First-principles data

BCT-zinc oxide
functional: DFT-LDA
V/N: 11.8 Å³/atom
experiment: ZnO (P63mc): volume = 11.90 Å³/atom (298 K, diffraction)

SnGeO2 in P4/nmm
functional: HSE06@PBE
computed band gap: 0.96 eV

HfSe2 in P-3m1, on the lattice of HfS2
functional: vdW-DF2
remark: without LO-TO splitting
top zone-centre optical mode: 217 cm⁻¹

Mg2Cd3Sn3O8 in P4mm
functional: optB88-vdW
remark: doubtful: it includes the strain energy of another functional's geometry
ΔE_f: -1.47 eV atom⁻¹

Mg3O8Zn5 in P3m1, #156, [11-20], [0001] shear strain component = +1.5%
functional: rigid-ion Morse (force field)
elastic strain energy: 0.341 meV/atom
tangential stress: 0.617 GPa

Li13Sn5 in P-3m1, #164
functional: r2SCAN meta-GGA
a-axis length: 4.687 Å
length of lattice vector c: 17.03 Å
calculated density: 3.504 g cm⁻³
mean nearest-neighbour (NN) spacing: 2.799 Å
smallest first-neighbour distance of lithium: 2.763 Å
maximum distance from Li to its first-shell neighbors: 3.391 Å
experiment: a = 4.7, c = 17.12 Å (trigonal), density = 3.46 g/cm³

GeLi6Pd6SnZn2 in Fmm2, #42
functional: DFT-LDA
calculated density: 7.579 g cm⁻³
mean nearest-neighbour (NN) spacing: 2.562 Å
a-axis length: 8.480 Å
unit-cell parameter b: 11.07 Å
length of lattice vector c: 9.359 Å
average distance from the Pd site to its 12 nearest neighbors: 2.685 Å

WMoS4 in Pm, +2.4% biaxial strain in the (001) plane
functional: PBE+D3(BJ)
a-axis length: 5.822 Å
unit-cell parameter b: 3.262 Å
length of lattice vector c: 11.43 Å
calculated density: 6.271 g cm⁻³
mean nearest-neighbour (NN) spacing: 2.415 Å
smallest first-neighbour distance of tungsten: 2.391 Å

TaVSe5 in I4mm, at 1 GPa
functional: DFT (PBE)
average DOS within approximately ±0.2 eV of the Fermi level: 0.630 states/eV per atom
spin polarization near the Fermi level: 15.94 %

tetragonal chalcocite (copper(I) sulfide), [110] axis strained uniaxially by +1%
functional: r2SCAN meta-GGA
a-axis length: 4.071 Å
length of lattice vector c: 10.56 Å
calculated density: 6.041 g cm⁻³
mean nearest-neighbour (NN) spacing: 2.275 Å
smallest first-neighbour distance of copper: 2.273 Å
maximum distance from Cu to its first-shell neighbors: 2.733 Å
experiment: Cu2S (tetragonal, P41212): density = 5.93 g/cm³ (quenched high-pressure form, specific gravity); unstrained Cu2S (P43212): a = 3.996, c = 11.287 Å (diffraction)

GeHf3O8 in C2, #5, [001], [010] shear strain component = +3.38%
functional: r²SCAN+rVV10
electron effective mass m*: 0.68 m₀

GaInMg2O5 in P6_3/mmc, #194
functional: DFT-LDA
remark: doubtful: it includes the strain energy of another functional's geometry
ΔE_f: -2.34 eV atom⁻¹

NaCl-type mercury selenide
functional: DFT (PBEsol)
C44: 19.66 GPa
Poisson's ratio (Voigt–Reuss–Hill average): 0.361
speed of sound (longitudinal, polycrystalline): 3.183 km/s
transverse acoustic velocity v_T in polycrystalline form: 1.484 km/s
elastic Debye temperature θ_D: 175.3 K
experiment: HgSe (F-43m): Poisson's ratio = 0.361 (isotropic average of measured elastic constants), Debye temperature = 151 K

Cu2HfZr3 in P2/m, #10
functional: DFT (PBE)
average DOS within approximately ±0.4 eV of the Fermi level: 0.687 states/eV per atom

C7Si5 in C2, #5
functional: DFT (PBE)
average DOS within approximately ±0.4 eV of the Fermi level: 0.044 states/eV per atom

CdS4Zn3 in P4mm, #99
functional: DFT-LDA
V/N: 20.0 Å³/atom